Simulation summary

La-Mg-Rh compound LaMgRh4 (space group F-43m); r2SCAN (remark: metallic, and in good metals electrons carry most of the heat); κel at 300 K from the Wiedemann–Franz relation 14 W m⁻¹ K⁻¹; Pugh's ductility index (B/G) 3.75; speed of longitudinal sound waves 4.75 km/s; vt 2.11 km/s; Debye sound velocity vD 2.38 km/s; θD 273 K; minimum lattice thermal conductivity κ_min 0.74 W m⁻¹ K⁻¹
Sr-Fe-Al compound SrFeAl9 (space group P63/mmc); r2SCAN; shear modulus μ 37.1 GPa; modulus of elasticity 95.9 GPa; Poisson coefficient 0.29; ρ 3.26 g/cc; bulk modulus B 73.8 GPa; universal elastic anisotropy index 1.6
Ba2Ag15Sn2 (space group R-3m); r2SCAN; maximum ρλ over the transport axes 23.5 ×10⁻¹⁶ Ω m²
Y-In-Sn compound YInSn2 (space group P4/mmm); r2SCAN; σ_abs/V for a small spherical nanoparticle in water at λ = 400–700 nm 12 μm²/μm³; σ_abs/V for a small spherical nanoparticle in water at λ = 700–1350 nm 2.8 μm²/μm³
BaCe2CoS5 (barium cerium cobalt sulfide) (space group I4/mcm); r2SCAN; average atomic basin volume of barium from Bader analysis 26.1 Å³; average atomic basin volume of cerium from Bader analysis 19.4 Å³; average atomic basin volume of cobalt from Bader analysis 12.5 Å³; average atomic basin volume of sulfur from Bader analysis 26.7 Å³
Pd8AgAs2 (space group Cm); r2SCAN; enthalpy of formation -0.25 eV/atom
Li2CeMoO4 (lithium cerium molybdenum oxide) (space group I-4m2); r2SCAN+U; average net Bader charge per Li atom 0.91 e; average net Bader charge per Ce atom 2.02 e; average net Bader charge per Mo atom 1.89 e; average net Bader charge per O atom -1.43 e
La4Ag2C (lanthanum silver carbide) (space group C2/m); r2SCAN; stiffness matrix element C11 54.5 GPa; stiffness matrix element C12 34.9 GPa; stiffness matrix element C13 39.2 GPa; stiffness matrix element C22 58.6 GPa; stiffness matrix element C23 33.4 GPa; stiffness matrix element C33 82.9 GPa
Ba-Ca-Sn compound Ba2CaSn2 (space group C2/m); r2SCAN; stiffness matrix element C44 18.1 GPa; stiffness matrix element C55 21.4 GPa; stiffness matrix element C66 24.5 GPa; stiffness matrix element C15 -2.3 GPa; stiffness matrix element C25 2.6 GPa; stiffness matrix element C35 -4.3 GPa
RbTl2Br3 (rubidium thallium bromide) (space group Immm); r2SCAN+rVV10 shifted to the HSE06 gap; a-axis refractive index at 589 nm 2.06; RI at 589 nm (along b) 2.10; real part of the refractive index for E ∥ c at 589 nm 2.05
NiPdCu2 (space group Pmmn); r2SCAN; volume 12.2 Å3/atom
Cs3Bi2PuS6 (cesium bismuth plutonium sulfide) (space group C2/m); r2SCAN+rVV10 shifted to the HSE06 gap; n(589 nm, E ⊥ ab) 2.37; a-axis refractive index at 589 nm 2.55; RI at 589 nm (along b) 2.56
Ca2Pd4AgSb3 (calcium palladium silver antimonide) (space group P-4m2); r2SCAN; L* 75; redness (a*) 2; yellowness (b*) 11; chroma in the CIE L*a*b* colour space 11
Cs2LiRhCl6 (space group P-3m1); r2SCAN+rVV10 shifted to the HSE06 gap; absorption threshold for vertical transitions at α = 1 μm⁻¹ 3.63 eV; calculated optical absorption onset relative to Eg 0.20 eV; absorption threshold for vertical transitions at α = 10 μm⁻¹ 4.80 eV; direct-transition absorption coefficient α(589 nm) 0.00 per μm; maximum theoretical PV efficiency for a 0.5-micrometer-thick absorber (direct absorption only) 0.9 %
V3Se4 (space group C2/m); r2SCAN; volume 19.4 Å3/atom; vs measured: volume = 18.24 Å³/atom (diffraction)
Zr-Rh-In compound Zr3Rh4In (space group Pmma); r2SCAN; density of states at the Fermi level 0.67 per eV per atom
Zr3CoAl3Ge2 (zirconium cobalt aluminum germanide) (space group P-62m); r2SCAN (remark: metallic, and in good metals electrons carry most of the heat); Pugh's ductility index (B/G) 1.69; speed of longitudinal sound waves 6.18 km/s; vt 3.55 km/s; Debye sound velocity vD 3.95 km/s; θD 458 K; minimum lattice thermal conductivity κ_min 1.1 W m⁻¹ K⁻¹
RuTa4S8 (ruthenium tantalum sulfide) (space group P63/mmc); r2SCAN (remark: metallic, and in good metals electrons carry most of the heat); Pugh's ductility index (B/G) 1.40; speed of longitudinal sound waves 5.23 km/s; vt 3.16 km/s; Debye sound velocity vD 3.50 km/s; θD 400 K; minimum lattice thermal conductivity κ_min 0.95 W m⁻¹ K⁻¹
ScZr2 (space group Cmcm); r2SCAN; ⟨ε2^inter⟩ (800–2500 nm) 40
TiMo2NiP4 (titanium molybdenum nickel phosphide) (space group P-3m1); r2SCAN; plasma frequency ωp 2.55 eV; rms band velocity at the Fermi level 3.00 ×10⁵ m/s; bulk resistivity × electron mean free path 25.2 ×10⁻¹⁶ Ω m²; smallest intraband plasma frequency 2.54 eV; ωp,max 2.57 eV; ρ × λ (best axis) 23.9 ×10⁻¹⁶ Ω m²
CdC2O4·3H2O (space group P-1); r2SCAN+rVV10; dE_g/dP -36.4 meV/GPa; calculated band gap volume deformation potential 1.05 eV; bulk modulus B 28.9 GPa
BaAu2SiSeS3 (space group P1); r2SCAN+rVV10; electron effective mass in a direction tilted 10 degrees from the a axis 0.25 m₀; electron effective mass at 7° from [1−1−1] 0.35 m₀; electron effective mass at 5° from [01−1] 0.40 m₀
Ba-Sn-Bi compound Ba2Sn4Bi5 (space group C2/m); r2SCAN+rVV10; L* 84; redness (a*) 0.00; yellowness (b*) 2; chroma in the CIE L*a*b* colour space 2
Ba2Pd5Si4 (space group Fmmm); r2SCAN; Im ε_inter at ħω = 0.5 eV 59; Im ε_inter at ħω = 0.75 eV 46; Im ε_inter at ħω = 1 eV 28; Im ε_inter at ħω = 1.25 eV 14; Im ε_inter at ħω = 1.5 eV 11; Im ε_inter at ħω = 2 eV 7.6
Ba-Pt-In-Sn compound Ba2Pt2In3Sn (space group Cm); r2SCAN; stiffness matrix element C11 63.8 GPa; stiffness matrix element C12 37.5 GPa; stiffness matrix element C13 33.0 GPa; stiffness matrix element C22 104 GPa; stiffness matrix element C23 52.9 GPa; stiffness matrix element C33 89.5 GPa
AgCuSe (silver copper selenide) (space group Pnma); r2SCAN shifted to the HSE06 gap; calculated optical absorption onset relative to Eg 0.01 eV; absorption threshold for vertical transitions at α = 10 μm⁻¹ 1.90 eV; direct-transition absorption coefficient α(589 nm) 11 per μm; maximum theoretical PV efficiency for a 0.5-micrometer-thick absorber (direct absorption only) 25.4 %
Mn3InC (manganese indium carbide) (space group Pm-3m); r2SCAN; largest sphere-integrated spin magnetic moment 3.19 μB
K2PuF7 (potassium plutonium fluoride) (space group C2/c); r2SCAN; mh* (3° from a*) 39 m₀
BaAg4Al (space group P-6m2); r2SCAN; average atomic basin volume of barium from Bader analysis 27.5 Å³; average atomic basin volume of silver from Bader analysis 22.8 Å³; average atomic basin volume of aluminum from Bader analysis 16.0 Å³
RbAg4Cu3F12 (rubidium silver copper fluoride) (space group Im-3); r2SCAN+U; average atomic basin volume of rubidium from Bader analysis 24.4 Å³; average atomic basin volume of silver from Bader analysis 17.5 Å³; average atomic basin volume of copper from Bader analysis 11.5 Å³; average atomic basin volume of fluorine from Bader analysis 13.6 Å³
BaAs2S4 (space group P1); r2SCAN+rVV10; Vzz(Ba) -8.48 ×10²¹ V/m²; EFG asymmetry parameter η at the Ba site 0.24; unsigned quadrupole coupling constant (QCC) of Ba 48.4 MHz; position of the highest-frequency peak in the barium NQR spectrum 24.4 MHz
KNbV2O8 (space group Pnma); r2SCAN; CBM effective mass 3.00 m₀